First-principles data

Within PBEsol, wurtzite AlN is found to have a cell volume per atom of 10.5 Å^3/atom. Measurements on it find a volume of 10.43 Å³/atom (diffraction).